{"formula": "Nb2TiSiC4", "sg": "No. 156", "case": "+0.8% uniaxial strain along [11-20]", "xc": "MS1", "volume per atom [Å^3/atom]": 13}
{"formula": "RuNi", "sg": "No. 164", "xc": "DFT (LDA)", "density of states within about 0.2 eV of the Fermi energy [states/eV per atom]": 1.397, "⟨v_F⟩ [10⁵ m/s]": 2.843}
{"formula": "Al4P2AsSb", "sg": "No. 160", "case": "+1.5% biaxial strain in the (0001) plane", "xc": "r2SCAN50", "calculated energy gap [eV]": 3.1}
{"formula": "ilmenite-type calcium tin oxide", "xc": "DFT-PBEsol", "ΔE_f [eV atom⁻¹]": -2.3}
{"formula": "SrSn2Se3", "sg": "Immm", "xc": "DFT-r2SCAN", "volume per atom [Å^3/atom]": 29}
{"formula": "CrSbF6", "sg": "No. 148", "case": "+3% shear strain between [1-100] and [0001]", "xc": "DD-r2SCANH", "remark": "doubtful: the k-points may have missed a band edge, or a crossing of bands", "calculated energy gap [eV]": 5.9}
{"formula": "CdZn3S3Te", "sg": "No. 156", "xc": "GW (G₀W₀@HSE06)", "calculated minimum direct energy gap [eV]": 1.597}
{"formula": "C54 titanium disilicide", "sg": "No. 70", "xc": "MS2", "density of states within about 0.2 eV of the Fermi energy [states/eV per atom]": 0.351}
{"formula": "Al4Te3SeAt4", "sg": "No. 1", "xc": "r2SCAN+D3(BJ)", "softest optical mode frequency at q = 0 (negative if unstable) [cm⁻¹]": 22.94}
{"formula": "La2AgNiSb2", "sg": "No. 187", "xc": "PBEsol+DMFT", "largest screened d-shell local moment in the paramagnetic phase [μ_B]": 0.074, "largest unscreened (instantaneous) d-shell local moment [μ_B]": 0.976, "m*/m_band": 1.089}
{"formula": "CrB-type yttrium monosilicide", "case": "-1.5% biaxial strain in the (100) plane", "xc": "DFT-HSE06", "remark": "without LO-TO splitting", "highest Γ-point phonon frequency [cm⁻¹]": 368}
{"formula": "CaZn2Ga3", "sg": "No. 191", "xc": "PET-MAD-S 1.6 (machine-learned potential)", "remark": "without LO-TO splitting", "highest Γ-point phonon frequency [cm⁻¹]": 225}
{"formula": "BaAlGaB2O7", "sg": "No. 146", "case": "+2.4% uniaxial strain along [11-20]", "xc": "rMGGAC", "calculated energy gap [eV]": 5.3}
{"formula": "CdIn2GeO6", "sg": "R-3", "xc": "PET-MAD-S 1.6 (machine-learned potential)", "remark": "without LO-TO splitting", "highest Γ-point phonon frequency [cm⁻¹]": 689}
{"formula": "ZrZn", "sg": "Pnma", "xc": "r2SCAN+SOC", "volume per atom [Å^3/atom]": 19, "experimental value": "ZrZn (Pm-3m): volume 18.56 Å³/atom (diffraction)"}
{"formula": "TiNb2Ni2Ru", "sg": "No. 139", "xc": "DFT-PBEsol", "volume per atom [Å^3/atom]": 14}
{"formula": "CaPtCuGe2", "sg": "No. 119", "xc": "DFT-HSE06", "remark": "doubtful: it includes the strain energy of another functional's geometry", "ΔE_f [eV atom⁻¹]": -0.6}
{"formula": "TiTa2C2", "sg": "No. 71", "xc": "PET-OMAD-S (machine-learned potential)", "G_VRH [GPa]": 129.0, "VRH-averaged elastic modulus E [GPa]": 323.3, "Poisson's ratio (Voigt–Reuss–Hill average)": 0.253, "longitudinal wave velocity of the polycrystalline aggregate [km s⁻¹]": 5.806, "polycrystalline transverse sound velocity [km s⁻¹]": 3.338, "elastic Debye temperature θ_D [K]": 476.3}
{"formula": "NaAlSe2", "sg": "R3m", "xc": "PET-OMat-S (machine-learned potential)", "G_VRH [GPa]": 22.40, "VRH-averaged elastic modulus E [GPa]": 57.73, "stiffness matrix element C11 [GPa]": 96.36, "stiffness matrix element C12 [GPa]": 37.44, "stiffness matrix element C13 [GPa]": 18.08, "stiffness matrix element C33 [GPa]": 77.24}
{"formula": "Gd3Pd5RhIn3", "sg": "No. 44", "xc": "DFT-PBEsol", "net magnetic moment μ [μ_B/atom]": 1.8}
{"formula": "chalcopyrite copper aluminium diselenide", "case": "+0.75% uniaxial strain along [110]", "xc": "DFT-r2SCAN", "remark": "without LO-TO splitting", "highest Γ-point phonon frequency [cm⁻¹]": 365}
{"formula": "LaIrGa5", "sg": "P4/mmm", "xc": "MACE-MPA-0 (machine-learned potential)", "volume per atom [Å^3/atom]": 20}
{"formula": "Sn4PbSi3", "sg": "No. 160", "xc": "DFT-PBEsol", "stiffness matrix element C33 [GPa]": 98.03, "stiffness matrix element C44 [GPa]": 22.63, "Poisson's ratio (Voigt–Reuss–Hill average)": 0.286, "longitudinal wave velocity of the polycrystalline aggregate [km s⁻¹]": 3.877, "polycrystalline transverse sound velocity [km s⁻¹]": 2.122, "elastic Debye temperature θ_D [K]": 227.9}
{"formula": "Sc2H2IBr3", "sg": "No. 156", "xc": "DFT (LDA)", "m_h* (harmonic average over directions) [m_e]": 1.665, "G_VRH [GPa]": 22.97, "VRH-averaged elastic modulus E [GPa]": 57.47, "stiffness matrix element C11 [GPa]": 129.0, "stiffness matrix element C12 [GPa]": 31.36}
{"formula": "Hf3ZrO8", "sg": "P1", "xc": "r2SCAN+D3(BJ)", "remark": "doubtful: it includes the strain energy of another functional's geometry", "ΔE_f [eV atom⁻¹]": -3.8}
{"formula": "Mg3ZnGe2O8", "sg": "No. 166", "xc": "HLE16", "calculated energy gap [eV]": 3.7}
{"formula": "Sr2AuP", "sg": "No. 160", "xc": "DFT-PBEsol", "volume per atom [Å^3/atom]": 31}
{"formula": "Ca3MgPAsI2", "sg": "No. 6", "xc": "TM", "calculated minimum direct energy gap [eV]": 1.553}
{"formula": "Ti3Pd5", "sg": "No. 123", "case": "-0.8% biaxial strain in the (110) plane", "xc": "r2SCAN+D3(BJ)-ATM", "density of states within about 0.2 eV of the Fermi energy [states/eV per atom]": 0.601}
{"formula": "AgInC4P2N2", "sg": "Cmm2", "xc": "DFT-r2SCAN", "ΔE_f [eV atom⁻¹]": 0.8}
{"formula": "AlGa5N6", "sg": "No. 146", "xc": "GAM", "calculated energy gap [eV]": 2.2}
{"formula": "lanthanum orthoniobate (LaNbO4)", "sg": "No. 88", "xc": "DFT-PBEsol", "volume per atom [Å^3/atom]": 14, "experimental value": "LaNbO4 (C2/c): volume 13.85 Å³/atom (diffraction)"}